{"formula": "NbNi₅", "sg": "Cmmm", "xc": "DFT (LDA)", "density of states N(E) averaged over approximately E_F ± 0.2 eV [states/eV per atom]": 0.838}
{"formula": "B1 lead(II) telluride", "case": "+1.2% uniaxial strain along [111]", "xc": "hybrid DFT (HSE06)", "remark": "without LO-TO splitting", "highest-frequency Γ mode without LO–TO splitting [cm-1]": 22, "measured": "unstrained PbTe (Fm-3m): highest zone-centre phonon = 31.7 cm⁻¹ (a transverse optical mode, at 300 K)"}
{"formula": "MgHfPd2", "sg": "Fm-3m", "case": "+2% biaxial strain in the (111) plane", "xc": "PET-OMat-S (machine-learned potential)", "volume [Å³/atom]": 17.7}
{"formula": "MgIr₃", "sg": "Imm2", "case": "-2.25% biaxial strain in the (001) plane", "xc": "DFT (LDA)", "volume [Å³/atom]": 13.6}
{"formula": "Cu₂ZnGeSe₂Te₂", "sg": "Fmm2", "xc": "HISS", "remark": "doubtful", "theoretical band gap E_g [eV]": 0.50}
{"formula": "InSbO₃", "sg": "Pna2₁", "xc": "DFT-PBEsol", "remark": "doubtful: two programs disagree under PBEsol", "theoretical band gap E_g [eV]": 2.23}
{"formula": "ZrTi₂Ag", "sg": "P4/mmm", "xc": "DFT-PBEsol", "Debye temperature from elastic constants [K]": 332.9}
{"formula": "MgAu2SiTe4", "sg": "I-42m", "xc": "hybrid DFT (HSE06)", "remark": "without LO-TO splitting", "highest-frequency Γ mode without LO–TO splitting [cm-1]": 351}
{"formula": "AgCd₂GaSe₄", "sg": "Pmn2₁", "case": "on the lattice of AgCd2GaS4", "xc": "HISS", "theoretical minimum vertical band gap [eV]": 2.348, "measured": "unstrained AgCd2GaSe4 (Pmn21): band gap = 1.7 eV (293 K, optical absorption edge)"}
{"formula": "TaPdTe3S", "sg": "P3m1", "xc": "rVV10", "softest optical mode frequency at q = 0 (negative if unstable) [cm-1]": 24.22}
{"formula": "XA-type Fe₂CoSi", "case": "+1.5% biaxial strain in the (001) plane", "xc": "hybrid DFT (HSE06)", "volume [Å³/atom]": 11.3}
{"formula": "ZrPdPt7", "sg": "Fmm2", "xc": "DFT (LDA)", "remark": "doubtful: it includes the strain energy of another functional's geometry", "ΔH_f [eV atom⁻¹]": -0.51}
{"formula": "TaSe2", "sg": "R-3m", "xc": "LDA+SOC", "theoretical band gap E_g [eV]": 0.00, "measured": "TaSe2 (phase not stated): band gap = 0 eV (a metal, no gap)"}
{"formula": "ferroelectric lithium metatantalate", "sg": "R3c", "xc": "DFT (r2SCAN)", "remark": "doubtful", "lattice contribution to the c-axis thermal conductivity at room temperature [W/m·K]": 8.689, "measured": "thermal conductivity = 4.4 W/(m K) (298 K)"}
{"formula": "ordered Ga₀.₅Al₁.₅NP", "sg": "P3m1", "case": "+1.5% biaxial strain in the (0001) plane", "xc": "DFT (r2SCAN)", "remark": "without LO-TO splitting", "highest-frequency Γ mode without LO–TO splitting [cm-1]": 713}
{"formula": "Co₃MgC", "sg": "Pm3̄m", "case": "on the lattice of Co3ZnC", "xc": "DFT (LDA)", "net spin moment [μB/atom]": 0.15}
{"formula": "Li₂CdSnTe₂Se₂", "sg": "Fmm2", "xc": "HISS", "highest Gamma-point phonon wavenumber of the calculated cell [cm-1]": 348.3, "enthalpy of mixing ΔH_mix from the I4̄2m end members Li₂CdSnTe₄ and Li₂CdSnSe₄ [meV atom⁻¹]": 12.97}
{"formula": "AuCu₅In₂", "sg": "I4/mmm", "xc": "MACE-MPA-0 (machine-learned potential)", "softest optical mode frequency at q = 0 (negative if unstable) [cm-1]": 25.80}
{"formula": "ordered W₀.₅Mo₀.₅S₁.₅Se₀.₅", "sg": "P3m1", "case": "at 4 GPa", "xc": "GFN1-xTB (tight binding)", "volume [Å³/atom]": 16.7}
{"formula": "Sr3Bi2S4Te2", "sg": "R-3m", "xc": "rVV10", "remark": "without LO-TO splitting", "highest-frequency Γ mode without LO–TO splitting [cm-1]": 260}
{"formula": "Ga₂AlAsSb₂", "sg": "P3m1", "xc": "DFT (LDA)", "density of states N(E) averaged over approximately E_F ± 0.2 eV [states/eV per atom]": 0.034}
{"formula": "MgRh₂AgB", "sg": "P4/mmm", "xc": "SCAN", "volume [Å³/atom]": 14.1}
{"formula": "ordered In₀.₂₅Ga₀.₇₅P₀.₇₅As₀.₂₅", "sg": "R3m", "xc": "DFT-PBEsol", "softest optical mode frequency at q = 0 (negative if unstable) [cm-1]": 48.61}
{"formula": "BaRu₂GeAs", "sg": "I4mm", "xc": "r2SCAN+SOC", "volume [Å³/atom]": 21.2}
{"formula": "ordered Na₀.₅Rb₀.₅TaS₂", "sg": "P3̄m1", "xc": "DFT-PBEsol", "volume [Å³/atom]": 18.8}
{"formula": "YInGaAlP₄", "sg": "Pm", "xc": "BLYP", "remark": "doubtful: it includes the strain energy of another functional's geometry", "ΔH_f [eV atom⁻¹]": -0.64}
{"formula": "ordered Hg₀.₅Mg₀.₅Se₀.₇₅Te₀.₂₅", "sg": "P4̄m2", "xc": "WC", "ΔH_f [eV atom⁻¹]": -0.72}
{"formula": "alpha-magnesium dihydride", "case": "at 3 GPa", "xc": "DFT-PBEsol", "remark": "doubtful", "basal-plane linear expansion coefficient α_⊥ at room temperature [10⁻⁶/K]": -1.736, "overall Grueneisen parameter (T = 300 K)": 0.083}
{"formula": "Y₃Co₂Ga", "sg": "P4/mmm", "xc": "hybrid DFT (HSE06)", "theoretical band gap E_g [eV]": 0.00}
{"formula": "SbTaO4", "sg": "I41/a", "xc": "DFT (r2SCAN)", "remark": "without LO-TO splitting", "highest-frequency Γ mode without LO–TO splitting [cm-1]": 790}
{"formula": "KScTe2", "sg": "P-3m1", "xc": "DFT (r2SCAN)", "theoretical density [g/cm³]": 4.274, "average nearest-neighbor distance [Å]": 3.106, "unit-cell edge length a [Å]": 4.290, "length of lattice vector c [Å]": 8.268, "average nearest-neighbor distance at the 6-coordinate K site [Å]": 3.519}
{"formula": "WC-type molybdenum mononitride", "xc": "DFT (r2SCAN)", "remark": "without LO-TO splitting", "highest-frequency Γ mode without LO–TO splitting [cm-1]": 502}